## Sr3RuO6 (C2/m)
GAM results
DOS within ~0.2 eV of E$_F$: 0.485 states/eV per atom
spin polarization P close to the Fermi level: 99.98 %
largest local spin magnetic moment μ$_{spin}$: 1.426 μ_B

## Ti4Mo3 (Cm)
DFT-r2SCAN results
volume per atom: 16.2 Å³ per atom

## ordered In$_{0.2}$Al$_{0.8}$As$_{0.2}$Sb$_{0.8}$ (I$\bar{4}$), at 1 GPa
DFT-r2SCAN results
electron effective mass: 0.30 m_e

## Ba$_6$Tc$_2$N$_6$O (R$\bar{3}$)
DFT-PBEsol results
remark: doubtful
mean Tc-site bond distance (CN = 3): 1.800 Å

## ordered Ga$_{0.5}$In$_{0.5}$P$_{0.5}$As$_{0.5}$ (Pmm2)
DFT-PBEsol results
calculated minimum direct band gap: 0.262 eV

## Zn$_2$InPN$_4$ (I$\bar{4}$)
MACE-MPA-0 (machine-learned potential) results
B$_0$: 144 GPa

## Co$_4$In$_3$Ge (P4/mmm), at 10 GPa
PET-OMat-S (machine-learned potential) results
volume per atom: 13.6 Å³ per atom

## Cs$_2$PoI$_6$ (Fm$\bar{3}$m), +1.5% biaxial strain in the (110) plane
DFT-r2SCAN results
density ρ: 4.651 g/cc
mean nearest-neighbour distance: 3.279 Å
shortest I nearest-neighbour distance: 3.013 Å
longest I bond length in the first coordination shell: 3.017 Å
ε$_⊥$ (normal to the (110) plane): -0.860 %

## ordered Ba$_{0.5}$Sr$_{0.5}$HgP (P$\bar{3}$m1)
DFT-r2SCAN results
volume per atom: 27.3 Å³ per atom

## WAl$_5$ (R32)
DFT-HSE06 results
heat of formation: -0.17 eV per atom

## CdSnP$_2$ (P$\bar{4}$m2)
DFT-r2SCAN results
lattice constant a: 4.115 Å
c lattice constant: 6.016 Å
density ρ: 4.777 g/cc
mean nearest-neighbour distance: 2.544 Å
lab value: CdSnP2 (chalcopyrite, I-42d): density = 4.853 g/cm³ (X-ray)

## AlN
HSE06+BSE results
n$_{BSE}$(589 nm): 2.210
lab value: refractive index = 2.15 (at 413.3 nm)

## FeTlAl (I4mm)
DFT-r2SCAN results
remark: doubtful
volume per atom: 17.9 Å³ per atom

## HfZr3S6Se2 (R-3m)
DFT-HSE06 results
calculated minimum direct band gap: 0.948 eV
orientationally averaged effective hole mass (harmonic average): 0.481 m_e

## La$_3$In$_2$Ga (P$\bar{3}$m1), +1.6% biaxial strain in the (11-20) plane
MACE-MPA-0 (machine-learned potential) results
E$_{strain}$: 3.721 meV/atom
average in-plane stress (tensile positive): 1.208 GPa

## BaCr$_2$O$_5$ (Pmmn), +4.5% uniaxial strain along [001], other dimensions held
DFT (LDA) results
largest local spin magnetic moment μ$_{spin}$: 1.731 μ_B

## Ag$_6$AsPO$_8$ (R3), -1.5% biaxial strain in the (10-10) plane
DFT-r2SCAN results
electron effective mass: 0.51 m_e

## ReOF4 (C2/c)
r2SCAN+rVV10 results
B$_0$: 20 GPa

## PbMg2Se3 (P21/m)
DFT-PBEsol results
heat of formation: -0.98 eV per atom

## Rb$_2$ZnCl$_2$Br$_2$ (I4/mmm)
DFT-PBEsol results
elastic constant C$_{33}$: 34.92 GPa
elastic constant C$_{44}$: 3.86 GPa
polycrystalline Poisson's ratio ν (Hill average): 0.322
polycrystalline longitudinal sound velocity: 2.850 km/s
polycrystalline shear wave velocity: 1.462 km/s
Debye temperature (elastic): 157.9 K

## thortveitite-type In$_2$Ge$_2$O$_7$
DFT-r2SCAN results
electron effective mass: 0.26 m_e

## Sc$_2$Ge$_2$O$_7$ (C2/m), at 9 GPa
DFT-r2SCAN results
B$_0$: 173 GPa

## SiCl$_4$ (I$\bar{4}$3m), at 0.5 GPa
SevenNet-l3i5+D3(BJ) (machine-learned potential) results
volume per atom: 30.7 Å³ per atom

## BaSrRhGe (R3m), -1% biaxial strain in the (0001) plane
PET-OMat-S (machine-learned potential) results
volume per atom: 35.3 Å³ per atom

## Sn2Si4C3Ge3 (Pmm2), +2% biaxial strain in the (010) plane, other dimensions held
DFT-r2SCAN results
E$_{strain}$: 10.02 meV/atom
average in-plane stress (tensile positive): 4.623 GPa

## C$_{12}$H$_4$I$_4$O$_2$S$_4$ (P$\bar{1}$), at 1.5 GPa
PET-MAD-S 1.6+D3(BJ) (machine-learned potential) results
volume per atom: 15.7 Å³ per atom
lab value: C12H4I4O2S4 (P-1) at ambient pressure: volume = 17.76 Å³/atom (300 K, diffraction)

## FePd$_2$Ni$_5$ (I4/mmm)
r2SCAN+rVV10 results
calculated energy gap: 0.00 eV

## β-tungsten oxide (W$_{10}$O$_{29}$), +2.4% shear strain between [001] and [010]
DFT-r2SCAN results
remark: doubtful: the cells may differ in a second way, such as a distortion that only some of them made, so their differences needn't come from the stated change
E$_{strain}$: 0.711 meV/atom

## Li$_2$PbSnS$_2$Se$_2$ (P2), +1.5% biaxial strain in the (001) plane
DFT-HSE06 results
calculated energy gap: 2.66 eV

## Co$_2$Cu$_4$AgMg (Pmm2)
MACE-MPA-0 (machine-learned potential) results
volume per atom: 13.3 Å³ per atom

## ordered K$_{0.6}$Na$_{0.4}$Br (I4/mmm), on the lattice of K3In2Br5
DFT-PBEsol results
orientationally averaged effective hole mass (harmonic average): 1.484 m_e

## ordered TiI2.5Br0.5 (Amm2, No. 38), +2% biaxial strain parallel to (001)
r2SCAN+D3(BJ) results
volume per atom: 35.7 Å³ per atom